First-principles data

BaCdSbF [P4/nmm], (100) surface, 9.1 Å film by RPBE => calculated bandgap energy 0.80 eV
2H-AlN, Ga dopant on an Al site (Ga_Al), 1 in every 24 substituted by PBE0@PBE => calculated maximum bandgap in the neighbourhood of the Fermi energy 6.135 eV, calculated highest occupied to lowest unoccupied eigenvalue gap 6.135 eV; vs observed: undoped AlN (2H, P63mc): band gap 6.2 eV (direct)
SiC [Imm2, orthorhombic], neutral Si vacancy (V_Si), -3% biaxial strain in the (110) plane, 32-atom supercell by WC => largest atomic spin magnetic moment 0.410 Bohr magnetons
K2NaAlAsP [Ima2] by PBE => atomic volume 26.9 A^3/atom
InGa4P5 [Cm], neutral Ga vacancy (site 3 of 4), 30-atom cell, from the pure elements by PBE (remark: doubtful: it includes the strain energy of another functional's geometry) => ΔE_f 3.87 eV
Co3Al8 [C2/m], neutral Co vacancy (next to 11 Al and 1 Co), 33-atom cell, Co-rich by PBE (remark: doubtful: it includes the strain energy of another functional's geometry) => ΔE_f 2.07 eV
VNbSe4 [P-6m2, hexagonal], neutral vanadium vacancy (Vac_V), 24-atom supercell by PBE+D3(BJ) => near-Fermi-level density of states (DOS, window half-width ≈ 0.4 eV) 0.704 states/eV per atom, total magnetic moment per cell 0.003 Bohr magnetons, largest atomic spin magnetic moment 0.000 Bohr magnetons
MoRu [P-6m2, hexagonal], (11-20) slab, slab thickness = 9.7 Å by PBE => nearest-neighbor distance averaged over all atoms 2.607 Å, distance between the top and bottom atomic planes of the slab 8.035 Å, min. internuclear distance 2.556 Å
loellingite FeAs2, (100) slab, slab thickness = 15.8 Å by PBEsol (remark: doubtful) => calculated bandgap energy 0.00 eV; vs observed: bulk FeAs2 (Pnnm): band gap 0.22 eV (298 K)
ordered AlSe0.5S0.5 [P3m1, trigonal], As dopant on a S site (As_S) (site 2 of 4), 1 in every 12 substituted by PBE0@PBE => calculated highest occupied to lowest unoccupied eigenvalue gap 1.309 eV, largest atomic spin magnetic moment 0.167 Bohr magnetons
WSSe [P-3m1, trigonal], 2D form, 2 monolayers by PBE => calculated bandgap energy 1.36 eV; vs observed: WSSe (P3m1): optical gap 1.89 eV (film, 1 layer, 4 K, reflectance contrast and photoluminescence)
ordered Hf0.5Zr0.5Si2 [Amm2, orthorhombic], (010) slab, slab thickness = 5.5 Å by PBE => vacuum work function 4.48 eV
Pd6Si2Ge [P3, trigonal], neutral Pd vacancy (V_Pd) (4-fold site), 27-atom supercell by PBEsol => average outward displacement of the defect's nearest neighbors -0.080 Å, maximum atomic displacement in the host lattice 0.233 Å
SnGe2Si3P6, sheet by PBE+D3(BJ) (remark: doubtful: it includes the strain energy of another functional's geometry) => ΔE_mix vs. isostructural 2D GeSiP2 and 2D SnSiP2 7.453 meV per atom
wurtzite CuCl by PBE => formation energy per atom -0.42 eV atom⁻¹; vs observed: CuCl (F-43m): formation enthalpy -32.6 kcal/mol, or -0.707 eV/atom (298 K)
2H-SnS2 [P-3m1], sheet, 1 layer by HSE06 => electron affinity χ 4.91 eV; vs observed: SnS2 (P-3m1): electron affinity 4.16 eV (single crystal, 300 K, slight surface contamination, possible band bending, XPS and IPES)
CsCl, (001) surface slab, approximately 14 Å thick, with Tl on the outermost Cs sites by SCAN => IP 6.48 eV
LiInS2, (11-20) film, about 8 Å thick (on the ordered crystal's own axes), with Te for the outermost S by PBEsol => nearest-neighbor distance averaged over all atoms 2.490 Å, thickness between the outermost atoms 7.257 Å, minimum distance d_min from a substitution site to any atom in the rest of the slab 2.713 Å
CdMg5Te6 [C2, monoclinic], Al dopant on a Mg site (Al_Mg) (site 3 of 3), 1 in every 15 substituted by LDA => substitutional energy 1.31 eV
MgAg [R-3m] by PBE => calculated bandgap energy 0.00 eV; vs observed: MgAg (Pm-3m): band gap 0 eV (metallic, no gap)
high-temperature tetragonal NbPO5, neutral Nb vacancy (V_Nb), 28-atom supercell by WC => total magnetic moment per cell 5 Bohr magnetons, largest atomic spin magnetic moment 1.004 Bohr magnetons
HfSiO4 [Cmmm, orthorhombic], (010) slab, slab thickness = 13.0 Å by HSE06@PBE => calculated bandgap energy 3.48 eV; vs observed: bulk HfSiO4 (amorphous): band gap 6.0 eV
MgGeN2 [P3m1, trigonal], (11-20) slab, slab thickness = 4.8 Å by SevenNet-0 (machine-learned potential) => surface energy σ 1.19 J m⁻²
ordered Ba0.5Ca0.5F2 [R-3m, rhombohedral], Na dopant on a Ba site (Na_Ba), 1 in every 4 substituted by PBEsol+D3(BJ) => calculated maximum bandgap in the neighbourhood of the Fermi energy 6.437 eV, calculated highest occupied to lowest unoccupied eigenvalue gap 0.000 eV